First-principles data

[GGA-PBEsol] Ni6SiS2(1 0 0) surface in #107, 5.2 Å film: calculated band gap = 0.0 eV
[mBEEF] U2N2Te in #139: calculated band gap = 0.0 eV
[HISS] Hf5RuRh4, (110)-oriented film, about 9 Å thick, with Ni for the outermost Rh: calculated band gap = 0.0 eV
[PBEsol+DMFT] TlCuBiCl6(1 0 0) surface in #5, 3.5 Å film: calculated band gap = 0.0 eV
[HSE06 hybrid DFT] La4Y4Sc(0 0 1) surface in #139, 10.1 Å film: calculated band gap = 0.0 eV
[sX-LDA] CuSnBiTe3(0 1 0) surface in #11, 4.2 Å film: calculated band gap = 1.2 eV
[HSE06+D3(BJ)] ZrW2MoSe5S3 in #6: calculated band gap = 0.0 eV
[GW (G0W0@PBE)] Cu3AgHg2Si2S8 in #1: calculated band gap = 1.1 eV
[DFT-LDA] Hg2Zn3S5(0 1 0) surface in #44, 9.9 Å film: calculated band gap = 1.3 eV
[HISS] CaAg2Ga in R-3m, (10-10) surface, 6.5 Å film: calculated band gap = 0.0 eV
[GGA-PBEsol] beta-CsBiS2: calculated band gap = 1.5 eV [observed: band gap = 1.43 eV (β, CsSbS2 type)]
[HSE06 hybrid DFT] Ti2Mn3Si in P63/mmc: calculated band gap = 0.0 eV
[HISS] BaAgBiTe3 in P21/m, (010) surface, 6.8 Å film: calculated band gap = 1.5 eV
[HSE06 hybrid DFT] SrHOBr in P63mc, (11-20) surface, 8.3 Å film: calculated band gap = 5.5 eV
[optB88-vdW] TiSTe in R-3m, sheet, 2 layers: calculated band gap = 0.0 eV
[HSE06 hybrid DFT] Nb3Au(1 1 0) surface in #123, 7.1 Å film: calculated band gap = 0.0 eV [observed: bulk Nb3Au (A15, Pm-3n): band gap = 0 eV (a metal, no gap)]
[HSE06 hybrid DFT] Cu2InGaSe2Te2(1 0 0) surface in #5, 8.8 Å film: calculated band gap = 1.6 eV
[r²SCAN+rVV10] LiVSe2 in #160: calculated band gap = 0.5 eV
[DFT-LDA] Sb4S3Se3 in #26, 2D sheet, 2 layers: calculated band gap = 0.8 eV [observed: Sb4S3Se3 (alloy, Pnma): band gap = 1.33 eV (nanostructure, optical absorption)]
[HSEsol+SOC] Pt4CuAg in #119: calculated band gap = 0.0 eV
[HSE06 hybrid DFT] HfTa2Mn3, (110)-oriented film, about 9 Å thick, with Fe for the outermost Mn: calculated band gap = 0.0 eV
[GGA-PBEsol] BaMg2Si2(1 0 0) surface in #139, 11.5 Å film: calculated band gap = 0.0 eV
[DFT-LDA] TiAl12(0 0 1) surface in #204, 11.4 Å film: calculated band gap = 0.0 eV
[HSE12] MgLa2SnO6(11-20) surface in #148, 11.4 Å film: calculated band gap = 4.8 eV